crystal  space group  experiment  method  remark  result
ScIrFeB2  I-4m2  -  BLYP  -  D(E) averaged from about 0.2 eV below to about 0.2 eV above E_F 0.700 states/eV per atom; degree of spin polarisation around E_F -40.50 %; largest local spin magnetic moment μ_spin 1.797 μB
MgV2O2F8  C2/m  -  HSE06+D3  -  calculated energy band gap 5.49 eV
SrPb2SnTe3S  Pm  -  HSE06 hybrid DFT  doubtful: it includes the strain energy of another functional's geometry  enthalpy of formation -0.78 eV/atom
B2 NpSe  -  NpSe (Fm-3m): ordered moment = 1.3 μB (for Np)  HSE06 hybrid DFT  -  D(E) averaged from about 0.2 eV below to about 0.2 eV above E_F 1.289 states/eV per atom; degree of spin polarisation around E_F 95.45 %; largest local spin magnetic moment μ_spin 4.180 μB